compound & space group & case & method & volume per atom [Å³ per atom] & measured \\
\hline
La2Pd4GaAl3 & P-4m2 & -3.6% uniaxial strain along [001] & LDA+SOC & 18.6 & - \\
Au5In & P4/mmm & - & AM05 & 18.1 & - \\
Mg4Pt2GaGe & P-6m2 & - & MACE-MPA-0 (machine-learned potential) & 17.9 & - \\
Mg3Hg3Se5Te & C2/m & - & DFT-PBEsol & 22.7 & - \\
In3Al2BP6 & P3m1 & at 1.5 GPa & GFN1-xTB (tight binding) & 22.0 & - \\
RhAg3Cu4 & I4/mmm & - & MACE-MPA-0 (machine-learned potential) & 14.6 & - \\
C15 PuNi2 & Fd-3m & - & optPBE-vdW & 15.2 & volume 15.29 Å³/atom (diffraction) \\
TaW3Se8 & P-6m2 & +2% uniaxial strain along [11-20] & rev-vdW-DF2 & 21.2 & - \\
InWN3 & Pmc21 & - & PET-MAD-S 1.6 (machine-learned potential) & 12.7 & - \\
Ag3PSe4 & P-43m & - & DFT (r2SCAN) & 25.2 & - \\
C24H12Cl4N4O2S8 & P-1 & at 1 GPa & r²SCAN+D3(BJ) & 12.0 & C24H12Cl4N4O2S8 (P-1) at ambient pressure: volume 13.26 Å³/atom (293 K, diffraction) \\
NbCo2Ir & Fm-3m & - & DFT (LDA) & 12.6 & - \\